Calculated properties

rev-vdW-DF2 predicts that HfSeTe [P-6m2] (-1% biaxial strain in the (0001) plane) has a mean atomic volume of 26.9 Å³ per atom.
PBE gives AlGaIn2As4 [Pm] (-1.5% biaxial strain in the (100) plane) a mean atomic volume of 25.9 Å³ per atom.
MACE-MPA-0 (machine-learned potential) predicts that Heusler TiCo2Sn [Fm-3m] (at 3 GPa) has a mean atomic volume of 13.6 Å³ per atom. When TiCo2Sn (Fm-3m) at ambient pressure is measured, the volume is 13.96 Å³/atom (diffraction).
PBEsol predicts that C14 Os2Y [P63/mmc] (-1.5% biaxial strain in the (0001) plane) has a mean atomic volume of 17.2 Å³ per atom.
PBEsol gives γ-TiAl [P4/mmm] a mean atomic volume of 15.8 Å³ per atom.
MS2 predicts that tetragonal Fe2BaAs2 [I4/mmm] has a mean atomic volume of 19.0 Å³ per atom. In experiments on it, the volume is 20.43 Å³/atom (293 K, diffraction).
PBE predicts that Pb2SeTe [R-3m] has a mean atomic volume of 33.0 Å³ per atom.
r2SCAN predicts that InAu [P4/mmm] has a mean atomic volume of 20.8 Å³ per atom.